{"compound": "Rb₂MnBr₄", "space_group": "I4/mmm, #139", "method": "DFT (LDA)", "remark": "not the ground state", "E_f [eV atom⁻¹]": -1.50}
{"compound": "Mg₂Fe₂Ge₂N", "space_group": "C2/m, #12", "system": "+0.5% isotropic strain within the (010) plane", "method": "DFT-r2SCAN", "atomic volume [Å3/atom]": 14.2}
{"compound": "C₆H₁₈AlCl₃N₂", "space_group": "Pnma, #62", "system": "-1% [100] uniaxial strain", "method": "HSE06+D3", "a-axis lattice constant [Å]": 9.342, "lattice parameter b [Å]": 9.918, "c-axis length [Å]": 12.88, "ρ_calc [g/cm3]": 1.400, "average nearest-neighbor distance [Å]": 1.259, "shortest Al nearest-neighbour distance [Å]": 2.163, "measured": "C6H18AlCl3N2 (Pnma): a = 9.645, b = 9.994, c = 12.918 Å (203 K, diffraction, on the paper's own axes)"}
{"compound": "Ga4Al3As7", "space_group": "R3", "method": "PET-MAD-S 1.6 (machine-learned potential)", "E_f [eV atom⁻¹]": -0.52}
{"compound": "PbCl₂F", "space_group": "I4/mmm, #139", "method": "PBEsol+D3(BJ)", "computed minimum direct band gap [eV]": 1.163}
{"compound": "Zr6O2N", "space_group": "P-31m", "method": "DFT-r2SCAN", "ρ_calc [g/cm3]": 6.756, "average nearest-neighbor distance [Å]": 2.292, "a-axis lattice constant [Å]": 5.699, "c-axis length [Å]": 5.184, "average distance from the O site to its 6 nearest neighbors [Å]": 2.315}
{"compound": "SrCa6", "space_group": "R-3", "method": "HSEsol", "atomic volume [Å3/atom]": 44.7}
{"compound": "AlCl₂Br", "space_group": "C2/m, #12", "method": "rev-vdW-DF2", "atomic volume [Å3/atom]": 29.7}
{"compound": "NiAgCu₆", "space_group": "P2/m, #10", "system": "P = 2.5 GPa", "method": "DFT-PBEsol", "atomic volume [Å3/atom]": 11.7}
{"compound": "LiSb₃O₈", "space_group": "C2/m, #12", "method": "mBEEF", "remark": "doubtful: it relaxed to a cell whose proportions differ from the given one's by over 8%", "hole effective mass (harmonic mean over directions) [m_0]": 2.561}
{"compound": "Sc₃In₂Al₂N₇", "space_group": "R3m, #160", "method": "DFT-HSE06", "a-axis lattice constant [Å]": 3.125, "c-axis length [Å]": 53.41, "ρ_calc [g/cm3]": 5.697, "average nearest-neighbor distance [Å]": 2.187}
{"compound": "WO3", "space_group": "P4/nmm", "system": "+2.25% shear strain between [001] and [100]", "method": "optB86b-vdW", "computed band gap [eV]": 0.58, "measured": "unstrained WO3 (phase not stated): band gap = 2.7 eV (indirect, approximate)"}
{"compound": "Fe3Co4Pt3", "space_group": "P3m1", "method": "DFT-r2SCAN", "magnetic moment [Bohr magnetons per atom]": 1.70}
{"compound": "V2Pd2GeSi", "space_group": "Pmc21", "method": "PET-OMat-S (machine-learned potential)", "Hill shear modulus [GPa]": 65.64, "polycrystalline Young's modulus (Hill) [GPa]": 170.9, "νH": 0.302, "longitudinal wave velocity of the polycrystalline aggregate [km/s]": 5.434, "transverse wave speed cT in a polycrystalline solid [km/s]": 2.894, "Debye temperature (elastic) [K]": 393.2}
{"compound": "BeHgZn₈Se₆Te₄", "space_group": "C2, #5", "method": "DFT-r2SCAN", "hole effective mass (harmonic mean over directions) [m_0]": 0.257}
{"compound": "ZrPd₆Ga", "space_group": "Amm2, #38", "method": "DFT-PBEsol", "remark": "doubtful: it relaxed to a cell whose proportions differ from the given one's by over 8%", "E_f [eV atom⁻¹]": -0.69}
{"compound": "MnGa₂", "space_group": "I4/mmm, #139", "method": "DFT-PBEsol", "atomic volume [Å3/atom]": 13.2}
{"compound": "Li₂CdSiS₄", "space_group": "I4̄2m, #121", "method": "DFT-PBEsol", "computed minimum direct band gap [eV]": 2.836, "measured": "Li2CdSiS4 (orthorhombic, Pmn21): band gap = 3.76 eV"}
{"compound": "tetramanganese nitride", "space_group": "Pm3̄m, #221", "system": "ε = +1.6% along [111], all other strain components zero", "method": "DFT-PBEsol", "remark": "doubtful", "mean density of states in a window of roughly ±0.2 eV centred on EF [states/eV per atom]": 0.986, "spin polarization near EF [%]": 58.55, "highest spin moment of any atom [μ_B]": 3.119, "energy relative to the unstrained structure [meV per atom]": 3.407, "σ (uniaxial, tension positive) [GPa]": 6.636, "measured": "unstrained Mn4N (Pm-3m): ordered moment = 3.8 μB (for Mn, 1a site)"}
{"compound": "KZnBi", "space_group": "P4/nmm, #129", "method": "PET-OMAD-S+D3(BJ) (machine-learned potential)", "atomic volume [Å3/atom]": 27.6}
{"compound": "C₃H₅N₉", "space_group": "P1̄, #2", "system": "+1% isotropic strain within the (001) plane", "method": "HSE06+D3", "a-axis lattice constant [Å]": 4.937, "lattice parameter b [Å]": 5.939, "c-axis length [Å]": 11.99, "ρ_calc [g/cm3]": 1.641, "average nearest-neighbor distance [Å]": 1.186, "shortest N nearest-neighbour distance [Å]": 1.017}
{"compound": "Ba₃CaGe₂O₈", "space_group": "P3̄m1, #164", "method": "rigid-ion Morse (force field)", "remark": "without LO-TO splitting", "highest Γ-point phonon frequency [cm^-1]": 911}
{"compound": "CaSnS₂", "space_group": "Imma, #74", "method": "DFT-r2SCAN", "ρ_calc [g/cm3]": 3.832, "average nearest-neighbor distance [Å]": 2.871, "a-axis lattice constant [Å]": 8.154, "lattice parameter b [Å]": 11.56, "c-axis length [Å]": 8.197}
{"compound": "RePd₄Ag", "space_group": "Pmmm, #47", "method": "MACE-MPA-0 (machine-learned potential)", "softest optical mode frequency at q = 0 (negative if unstable) [cm^-1]": 62.18}